DFT results

RhRu (P3̄m1) | PET-OMAD-S (machine-learned potential) | volume: 13 Å³ per atom
TlLuSe₂ (R3̄m) | rev-vdW-DF2 | volume: 28 Å³ per atom
rutile germanium dioxide, +3% biaxial strain in the (100) plane | DFT-LDA | volume: 10 Å³ per atom; vs measured: unstrained GeO2 (P42/mnm): volume 9.26 Å³/atom (diffraction)
ZrRu3 (Pm-3m) | r²SCAN | volume: 15 Å³ per atom
zinc-blende cadmium telluride, -1.5% uniaxial strain along [001] | PET-OMat-S (machine-learned potential) | volume: 36 Å³ per atom; vs measured: unstrained CdTe (F-43m): volume 34.01 Å³/atom (diffraction)
wurtzite silicon carbide, +2.4% uniaxial strain along [0001] | revPBE | volume: 11 Å³ per atom; vs measured: unstrained SiC (P63mc): volume 10.34 Å³/atom (diffraction)
TiSiC₂ (R3m), -1% uniaxial strain along [1-100] | PET-OMat-S (machine-learned potential) | volume: 12 Å³ per atom
Al₃Ir (P6₃/mmc), -4.5% biaxial strain in the (0001) plane | RPBE | volume: 15 Å³ per atom
gamma-VH2 (Fm-3m) | PET-OMat-S (machine-learned potential) | volume: 6 Å³ per atom; vs measured: volume 6.49 Å³/atom (diffraction)
theta-CuAl₂ (I4/mcm) | GGA-PBEsol | volume: 14 Å³ per atom; vs measured: volume 14.96 Å³/atom (diffraction)
AlB2-type niobium diboride, +1% biaxial strain in the (11-20) plane | GGA-PBE | volume: 10 Å³ per atom
fluorite cadmium fluoride (Fm3̄m), +0.8% biaxial strain in the (001) plane | r²SCAN | volume: 13 Å³ per atom; vs measured: unstrained CdF2 (Fm-3m): volume 13.03 Å³/atom (diffraction)
SiGe (Pmma), -0.5% biaxial strain in the (001) plane | Tersoff (force field) | volume: 21 Å³ per atom
KLiTe (P4/nmm) | GGA-PBEsol | volume: 29 Å³ per atom; vs measured: volume 30.12 Å³/atom (diffraction)
RuB2 (Pmmn) | GGA-PBEsol | volume: 9 Å³ per atom; vs measured: volume 8.97 Å³/atom (diffraction)
face-centered tetragonal indium | PW91 | volume: 27 Å³ per atom; vs measured: volume 26.14 Å³/atom (diffraction)
ZnMgSe₂ (R3̄m), -3.6% uniaxial strain along [0001] | GGA-PBE | volume: 20 Å³ per atom
ZnCdS₂ (P4̄m2) | GGA-PBEsol | volume: 22 Å³ per atom
KTaO3 (Pm-3m), at 20 GPa | GGA-PBEsol | volume: 12 Å³ per atom; vs measured: KTaO3 (Pm-3m) at ambient pressure: volume 12.69 Å³/atom (298 K, diffraction)
AgIn (P-3m1) | PET-OMAD-S (machine-learned potential) | volume: 20 Å³ per atom
B2 ScPt (Pm-3m) | PET-MAD-S 1.6 (machine-learned potential) | volume: 18 Å³ per atom; vs measured: volume 17.45 Å³/atom (diffraction)
Hg₃CdTe₄ (P4̄3m) | DFT-LDA | volume: 33 Å³ per atom
H2CdO2 (P-3m1), -1.6% biaxial strain in the (0001) plane | DFT-LDA | volume: 9 Å³ per atom; vs measured: unstrained H2CdO2 (Cm): volume 9.85 Å³/atom (diffraction)
ZnHgS₂ (R3m) | Stillinger-Weber (force field) | volume: 22 Å³ per atom
wurtzite aluminum nitride (P6₃mc) | PBEsol+D3(BJ) | volume: 10 Å³ per atom; vs measured: volume 10.43 Å³/atom (diffraction)
GaBPSb (P3m1), at 1.5 GPa | PET-OMAD-S (machine-learned potential) | volume: 19 Å³ per atom
NbTi₂CN₂ (I4mm) | GGA-PBEsol | volume: 10 Å³ per atom
L12 Co₃Ta, +1% uniaxial strain along [001] | EAM (force field) | volume: 12 Å³ per atom; vs measured: unstrained Co3Ta (Pm-3m): volume 12.36 Å³/atom (diffraction)
Pb₃MgSe₄ (Pm3̄m) | GGA-PBEsol | volume: 27 Å³ per atom
MgPb₂S₃ (P3̄m1) | PET-OMAD-S (machine-learned potential) | volume: 23 Å³ per atom
AuCu3-type In₃Y, -1.5% biaxial strain in the (001) plane | GGA-PBEsol | volume: 23 Å³ per atom; vs measured: unstrained In3Y (Pm-3m): volume 24.33 Å³/atom (diffraction)
bcc sodium | GGA-PBEsol (remark: doubtful) | volume: 36 Å³ per atom; vs measured: volume 37.98 Å³/atom (78 K, diffraction)